compound  space group  system  experiment  functional  remark  calculated smallest direct gap [eV]
MoMgN2  P63mc, #186  -  -  DFT-r2SCAN  -  1.552
6H-SiC  P63mc  +1% biaxial strain in the (10-10) plane  unstrained SiC (cubic, F-43m): smallest direct gap 6.0 eV (300 K)  GFN1-xTB (tight binding)  -  2.935
CaO2  Immm  -  -  TASK  -  3.655
TiS2 (titanium disulphide)  C2/m, #12  -  -  HSE12  -  1.171
ScRbO2  P63/mmc, #194  at p = 3 GPa  -  BEEF-vdW  -  4.012
B4PAsSb2  Pmm2  -  -  DFT-HSE06  -  0.942
ordered GaP0.4As0.6  R3m, #160  -  GaP0.4As0.6 (alloy, F-43m): band gap 1.91 eV (300 K)  DFT-HSE06  -  1.802
MgNaBN2  I-4m2, #119  -1.5% strain applied along the [001] axis  -  DFT-r2SCAN  -  3.144
ZnSrC2O6  R-3, #148  (10-10) biaxial strain, ε = +0.75%  -  DD-PBE0  -  8.718
ordered Rb0.5K0.5NbO3  R3m, #160  -  -  M11-L  -  2.848
AlSiP  P3m1  -4.5% biaxial strain in the (0001) plane, other dimensions held  -  B3LYP  -  3.579
PbLaO2Br  I4mm, #107  (001) biaxial strain, ε = +2%  -  DFT-HSE06  -  4.032
löllingite (iron diarsenide)  -  at p = 8 GPa  -  HSEsol  doubtful: the k-points may have missed a band edge, or a crossing of bands  1.658
ZnBr3  C2, #5  in the unit cell of CdBr3  -  DFT-HSE06  doubtful: it relaxed to a cell whose proportions differ from the given one's by over 8%  3.640
InAl3As4  P-43m  -  -  DD-RSH-CAM  -  2.143
ZnMg2O3  P-6m2, #187  (0001) biaxial strain, ε = +1%  -  DFT-HSE06  -  4.195
SrNa2SiO4  I-42m, #121  -  -  DD-RSH-CAM  -  8.273
Na2CsNbO4  I-42m  on the lattice of Na2TlNbO4  -  DFT-HSE06  -  5.636
Zn2As2O7  C2/m  -  -  PBEsol0  -  5.042
MgZn4Se2Te3  R3m  -1% uniaxial strain along [1-100]  -  rev-vdW-DF2  -  0.449
Rb2PdH2  I4/mmm  on the lattice of Cs2PdH2  -  sX-LDA  -  1.847
AlRbSi  P-6m2, #187  -  -  DFT-HSE06  -  1.152
AlNbO4 (aluminum orthoniobate)  I-4m2, #119  (001) biaxial strain, ε = +2%  -  M08-HX  -  6.488
HgBiOSe  C2  -  -  B1WC  -  2.264
InSc2YN4  Cmmm, #65  (001) biaxial strain, ε = +0.5%  -  DFT-r2SCAN  -  1.185
NbOsAs  F-43m  on the lattice of NbOsSb  -  DFT-r2SCAN  doubtful: the gap is so narrow that the bands may be crossed or inverted  0.807
GaBNAs  P-6m2, #187  (0001) biaxial strain, ε = +0.5%  -  GW (G0W0@r2SCAN)  -  0.608
In4GaAl3Sb8  P-4m2  -  -  TASK  -  1.091
ordered Ga0.6Al0.4As  Imm2, #44  -  Ga0.6Al0.4As (alloy, F-43m): band gap 1.92 eV (film, 296 K, band-edge photoluminescence peak energy, composition by AES)  GW (G0W0@r2SCAN)  -  2.038
GaTlCs2Cl6  Fm-3m, #225  -  -  DFT-HSE06  -  4.100
calcium ferrite-type CaAl2O4  Pnma, #62  -  -  DD-r2SCANH  -  8.426
wurtzite aluminum monophosphide  P63mc, #186  -  AlP (zincblende, F-43m): smallest direct gap 3.62 eV (298 K)  DFT-HSE06  -  3.244